Computed values

At the r2SCAN+rVV10, without spin-orbit coupling, at 300 K level, CaMgS₂ (calcium magnesium sulfide) (R-3m, #166) shows a density-of-states mass of the electrons of 1.12 mₑ and a density-of-states mass of the holes of 0.85 mₑ.
At the DFT-r2SCAN level, intermetallic Ni₄Ga₄Sn (P4/nmm, #129) shows a volume of 13.5 Å³/atom.
At the DFT-r2SCAN level, KTiON (P4/nmm, #129) shows a volume of 14.8 Å³/atom.
According to r2SCAN+rVV10, a (001)-oriented InAsS₄ surface (I-4, #82) has a semilocal ionisation energy of 6.61 eV and a semilocal electron affinity of 4.44 eV.
According to DFT-HSE06, Tb₃Au₃Sb₄ (terbium gold antimonide) (I-43d, #220) (remark: 4f levels left out) has a calculated band gap of 0.95 eV.
At the DFT-r2SCAN level, interstitial O (Oᵢ) in intermetallic Hf₄ReOs₃ (Im-3m, #229) shows a binding energy of one added O atom of 1.91 eV, a volume that one added O atom takes up of 8.6 Å³ and a change of the cell's net moment with one O atom added of 0.00 μB.
At the a Pourbaix diagram (r2SCAN, with tabulated energies of ions and oxides) level, ZrNi₄As₂ (zirconium nickel arsenide) (P4₂/mnm, #136) (pH: 7) shows a driving force to decompose in water at pH 7 and 1.23 V of 3.89 eV per atom, a share of its atoms other than O and H that dissolve or leave as gas at pH 7 and 1.23 V of 14 % and a volume of the solids with oxygen that it turns into at pH 7 and 1.23 V, over its own of 3.7.
According to r2SCAN+rVV10, inverse perovskite Ba₃GeO (Pnma, #62) has a shear modulus of 23 GPa and a Young's modulus of 59 GPa.
At the DFT-r2SCAN level, Ti3NbC4 (I4/mmm) shows an energy of formation of -0.93 eV/atom.
At the DFT-r2SCAN level, the neutral O vacancy (V_O) in PbB₂O₄ (P2/c, #13) (under oxygen-rich conditions) shows a defect formation energy of 5.47 eV.
At the DFT-r2SCAN level, the (101) facet of CaRh₂B₂ (calcium rhodium boride) (Fddd, #70) shows a work function of 4.12 eV.
According to DFT-r2SCAN, Li₃₁MnO₈SeCl₁₅ (Pm, #6) has a net moment of 0.00 μB/atom.
According to G0W0@r2SCAN (with r2SCAN's spin-orbit coupling added), HfI4 (C2/c) has a calculated least direct gap by G0W0 with spin-orbit coupling of 3.35 eV and a calculated excess of the least direct gap over the band gap by G0W0 with spin-orbit coupling of 0.00 eV.
At the HSE06 without dispersion (on r2SCAN+rVV10's structures) level, Li₅Ta₂₄Se₄₉ (lithium tantalum selenide) (P3m1, #156) (scheme: MBD-FI, parts: layers) shows an exfoliation energy in HSE06 without a dispersion term of 0.0 meV/Å².
At the DFT-r2SCAN level, SrHf₁₂S₈ (strontium hafnium sulfide) (P2/m, #10) shows a volume of 20.9 Å³/atom.
At the DFT-r2SCAN level, TlMg₆Zn₇Te₇Se₇ (R3, #146) shows a net moment of 0.00 μB/atom.
According to DFT-r2SCAN, PbBe₃Al₂O₇ (lead beryllium aluminum oxide) (P6₃mc, #186) has a shear modulus of 116 GPa and a Young's modulus of 288 GPa.
According to r2SCANh, Tl₃BaSr₈PdNb₁₁O₄₀ (Pm, #6) has a volume of 14.3 Å³/atom.
At the DFT-r2SCAN level, TaVB3 (Cmcm) shows a net moment of 0.00 μB/atom.
At the DFT-r2SCAN level, DyPaO₄ (dysprosium protactinium oxide) (P4/mmm, #123) shows a shear modulus of 94 GPa and a Young's modulus of 246 GPa.
At the RPBE level, the (11-20) surface of Fe2Co2NiAl5 (R-3m) (remark: on (11−20), next to Al, Fe and Ni) shows an energy of N2's fragments side by side in RPBE of -0.16 eV.
At the DFT-r2SCAN level, Ca₂DyTaO₆ (calcium dysprosium tantalum oxide) (R3, #146) shows a static permittivity of 13.9. Measurements on Ca(Dy0.5Ta0.5)O3 (alloy, perovskite, P21/c) find a static permittivity of 30 (ceramic, microwave frequency).
According to r2SCAN+rVV10, GaAlGe2TeSe (R3m) has an energy of formation of -0.41 eV/atom.
According to DFT-r2SCAN, a (103)-oriented Mg₂In₁₂Sn₁₀PTe₂₃ surface (Imm2, #44) (remark: on the MgIn7Sn4PTe11 side of (103), O next to Mg, H to P) has a barrier to splitting adsorbed H2O in r2SCAN of 0.49 eV, a transition-state energy for splitting H2O in r2SCAN of -0.37 eV and an energy of H2O's fragments side by side in r2SCAN of -0.38 eV.
At the DFT-HSE06 level, SrSnS₂ (strontium tin sulfide) (R-3m, #166) shows a calculated band gap of 1.88 eV.
According to DFT-r2SCAN, a (010)-oriented Zr₂Fe₂GeSi surface (Pmma, #51) has a surface energy of 1.91 J/m2.
At the DFT-r2SCAN level, LiMg₂Hf₉N₁₂ (lithium magnesium hafnium nitride) (P-3m1, #164) shows an energy of formation of -1.83 eV/atom.
According to DFT-r2SCAN, KTiO₂ (potassium titanium oxide) (R-3m, #166) (remark: the magnetic order is undecided) has a net moment of 0.00 μB/atom.
At the RPBE level, the (010) surface of MnAg3In2 (Pm) (slab: large) shows an adsorption energy of H by RPBE of 0.24 eV, an adsorption energy of CO by RPBE of -0.69 eV and an adsorption energy of H less that of CO by RPBE of 0.93 eV.
At the DFT-r2SCAN level, Rb17Na6InAl8F48 (Immm) shows a density of 3.93 g/cm³, an energy above competing phases of 19 meV/atom and a cohesive energy of 4.56 eV/atom.
According to DFT-r2SCAN, Y₂Ge₂O₇ (C2/m, #12) has a net moment of 0.00 μB/atom.
At the DFT-r2SCAN level, a (001)-oriented LiNi₄Co₄Ga₃O₁₆ surface (P-4m2, #115) (slab: large) shows an adsorption energy of OH by r2SCAN of 0.54 eV, an adsorption energy of OOH by r2SCAN of 3.26 eV and an adsorption energy of OH less that of OOH by r2SCAN of -2.72 eV.